First-principles data

Li2Mn3I8 [R-3m] by r2SCAN+rVV10 => formation energy per atom -0.94 eV per atom
Ca6ZrO8 [Fm-3m] by HSE => formation energy per atom -3.14 eV per atom
HfNb2Mo [Immm] by r²SCAN => formation energy per atom -0.06 eV per atom
YbCuAl2 [R-3m] by r²SCAN => formation energy per atom -0.43 eV per atom
Ti7V(CO3)16 [P-1] by r²SCAN => formation energy per atom -1.94 eV per atom
Ca3Bi2Te6 [R-3m] by vdW-DF-cx => formation energy per atom -1.01 eV per atom
CsHgSbSe3 [Cmc2_1] by r2SCAN+rVV10 => formation energy per atom -0.63 eV per atom
ordered AlSb0.5As0.5 [I-42d] by r2SCAN+rVV10 => formation energy per atom -0.40 eV per atom
scandium digermanide [Cmcm] by r²SCAN => formation energy per atom -0.58 eV per atom
Ag2HgGeSe2S2 [C2] by r²SCAN => formation energy per atom -0.27 eV per atom
GaSnF5 [C2/c] by r²SCAN => formation energy per atom -2.67 eV per atom
CoAlSi [P2_1/m] by r²SCAN => formation energy per atom -0.36 eV per atom
SrGa2As2 [P6_3/mmc] by r²SCAN => formation energy per atom -0.78 eV per atom
BaSnGe3O9 [P-6c2] by r²SCAN => formation energy per atom -2.09 eV per atom
Mg16Co15SnGe16 [I-42m] by GGA-PBEsol => formation energy per atom -0.28 eV per atom
Rb2SnO3 [Cmcm] by HSE06+D3 => formation energy per atom -1.72 eV per atom
scheelite-type potassium tetraoxotechnetate(VII) [I4_1/a] by r2SCAN+rVV10 => formation energy per atom -1.88 eV per atom; vs measured: formation enthalpy = -1.766 eV/atom (assessed cycle from measured solution and combustion enthalpies)
Sr3Lu4O9 [R3] by r²SCAN => formation energy per atom -3.50 eV per atom
As2Se2S [C2/m] by r2SCAN+rVV10 => formation energy per atom -0.12 eV per atom
Au2TiAl [Fm-3m] by r2SCAN+rVV10 => formation energy per atom -0.46 eV per atom
Zr2Pd3Cd [P4mm] by r²SCAN => formation energy per atom -0.66 eV per atom
Bi24ZrSb7S48 [P1] by r2SCAN+rVV10 => formation energy per atom -0.43 eV per atom
TiW2Re [Immm] by r²SCAN => formation energy per atom -0.24 eV per atom
Mn16O31F [Fmm2] by r2SCAN+U => formation energy per atom -1.86 eV per atom
Cu16Zn8Sn7WS32 [I-4] by r²SCAN => formation energy per atom -0.56 eV per atom
ErNiSb [P6_3/mmc] by r²SCAN => formation energy per atom -0.88 eV per atom
MgCoGa2 [Cmcm] by r²SCAN => formation energy per atom -0.14 eV per atom
In7V8WO32 [C2/m] by r²SCAN => formation energy per atom -2.26 eV per atom
CsSn4S8 [R-3m] by r²SCAN => formation energy per atom -0.65 eV per atom
SrHf3N4 [P6_3/mmc] by r²SCAN => formation energy per atom -1.76 eV per atom
OsAsSe [P2_1/c] by r²SCAN => formation energy per atom -0.35 eV per atom
NaCd11(CN2)12 [C2/m] by B3LYP => formation energy per atom 0.09 eV per atom